Calculated properties

We ran DFT-r2SCAN on Y$_3$MgAu$_3$In$_2$ (No. 38) and found that its ρ × λ (worst axis) is 46.6 ×10⁻¹⁶ Ω m². We ran DFT-r2SCAN on fluorite-type PtGa$_2$ and found that its N(E$_F$) including spin-orbit coupling is 0.36 per eV per atom. When YAu$_2$Al$_2$ (No. 129) is calculated with DFT-r2SCAN, the NN Au–Al separation is 2.46 Å and the NN Y–Al separation is 3.29 Å. We ran r²SCAN shifted to the HSE06 gap on Sr2AlSbS5 (Cmc21) and found that its calculated excess of the optical onset over the energy gap is 0.19 eV, its energy at which direct absorption first reaches 10 per micrometre is 3.16 eV, its direct absorption coefficient at 589 nm is 0.00 per μm and its maximum theoretical PV efficiency for a 0.5-micrometer-thick absorber (direct absorption only) is 10.5 %. We ran r²SCAN+rVV10 on FrYMnSe3 (Cmcm) and found that its abs(m$_{spin}$) on Mn (SOC) is 4.13 μ_B. When TlY$_2$AgS$_4$ (No. 63) is calculated with DFT-r2SCAN, the NN Ag–S separation is 2.48 Å, the NN Y–S separation is 2.73 Å and the NN Tl–S separation is 3.07 Å. When Li$_4$CoSiO$_6$ (No. 5) is calculated with r²SCAN+U, the mean Li Bader volume is 2.7 Å3, the mean Co Bader volume is 6.6 Å3, the mean Si Bader volume is 2.5 Å3 and the mean O Bader volume is 12.1 Å3. When C$_{21}$H$_{14}$N$_2$OS (No. 2) is calculated with r²SCAN+rVV10, the N 2p orbital occupancy per atom is 3.5, the centroid of the occupied N 2p PDOS (E$_{VBM}$ = 0) is -4.16 eV, the S 3p orbital occupancy per atom is 3.7 and the centroid of the occupied S 3p PDOS (E$_{VBM}$ = 0) is -3.51 eV. When CaRuO$_3$ (No. 167) is calculated with DFT-r2SCAN, the net spin moment is 0.40 Bohr magnetons per atom. We ran DFT-r2SCAN on Ba$_2$NiPdIn$_4$ (No. 38) and found that its orbital-resolved DOS at E$_F$ for Ba 5d (eV⁻¹ per Ba atom) is 0.42, its orbital-resolved DOS at E$_F$ for Ni 3d (eV⁻¹ per Ni atom) is 0.52, its orbital-resolved DOS at E$_F$ for Pd 4d (eV⁻¹ per Pd atom) is 0.17, its orbital-resolved DOS at E$_F$ for In 5s (eV⁻¹ per In atom) is 0.048 and its orbital-resolved DOS at E$_F$ for In 5p (eV⁻¹ per In atom) is 0.47. When ErPdTl (No. 189) is calculated with DFT-r2SCAN, the cell volume per atom is 21.5 Å³/atom. As measured, it has a volume of 21.24 Å³/atom (diffraction). When CuZnAl (P21/m) is calculated with DFT-r2SCAN, the mean net atomic charge of Cu from Bader analysis is -0.76 e, the mean net atomic charge of Zn from Bader analysis is -0.34 e and the mean net atomic charge of Al from Bader analysis is 1.10 e.